First-principles data

According to LDA, Li₂NaSb [Fm3̄m, cubic] has a volume of 18.4 Å³ per atom. At the EAM (force field) level, Al₂CuCo [Fm3̄m, cubic] shows a volume of 13.3 Å³ per atom. At the PBEsol level, In [I4/mmm] (+0.5% biaxial strain in the (001) plane) shows a volume of 25.7 Å³ per atom. As measured, unstrained In (I4/mmm) has a volume of 26.14 Å³/atom (diffraction). At the PBEsol level, HgAgS [Cmcm, orthorhombic] shows a volume of 24.1 Å³ per atom. At the LDA level, c-boron phosphide (uniaxial strain ∥ [111]: -1%) shows a volume of 11.3 Å³ per atom. Measurements on unstrained BP (F-43m) find a volume of 11.68 Å³/atom (diffraction). At the PBE level, TaHf₃C₄ [Pm3̄m, cubic] shows a volume of 12.2 Å³ per atom. At the PBE+D4 level, cubic aluminum phosphide shows a volume of 20.2 Å³ per atom. According to MEAM (force field), alpha-zirconium [P6₃/mmc, hexagonal] (uniaxial strain ∥ [112̄0]: +1.2%) has a volume of 23.3 Å³ per atom. As measured, unstrained Zr (P63/mmc) has a volume of 23.28 Å³/atom (diffraction). According to PBE, CsCl-type osmium monosilicide has a volume of 12.9 Å³ per atom. In experiments on OsSi (P213), the volume is 13.22 Å³/atom (diffraction). At the rev-vdW-DF2 level, Si₂GeSn [Pmm2, orthorhombic] (biaxially strained by +0.75% in the (001) plane) shows a volume of 25.1 Å³ per atom. At the PBE level, 2H-silicon carbide (biaxially strained by +1% in the (0001) plane) shows a volume of 10.7 Å³ per atom. Experiment gives unstrained SiC (P63mc) a volume of 10.34 Å³/atom (diffraction). According to PET-OMAD-S (machine-learned potential), cubic boron arsenide [F4̄3m, cubic] (biaxially strained by +1.2% in the (111) plane) has a volume of 13.9 Å³ per atom. Experimentally, unstrained BAs (F-43m) has a volume of 13.63 Å³/atom (diffraction). According to SevenNet-l3i5 (machine-learned potential), Co₂RuNb [P4/mmm, tetragonal] has a volume of 13.2 Å³ per atom. At the r²SCAN level, B2 AgMg [Pm3̄m, cubic] (biaxially strained by +3% in the (001) plane) (remark: doubtful: the k-mesh, or the interpolation on it, may be too coarse) shows a volume of 18.5 Å³ per atom. Experiment gives unstrained AgMg (Pm-3m) a volume of 18.00 Å³/atom (diffraction). At the PBE+D3(BJ) level, rutile germanium dioxide (biaxially strained by +1.5% in the (001) plane) shows a volume of 9.9 Å³ per atom. Measurements on unstrained GeO2 (P42/mnm) find a volume of 9.26 Å³/atom (diffraction). At the PET-OMAD-S (machine-learned potential) level, defect chalcopyrite zinc indium selenide shows a volume of 26.5 Å³ per atom. In experiments on ZnIn2Se4 (I-4), the volume is 26.60 Å³/atom (diffraction).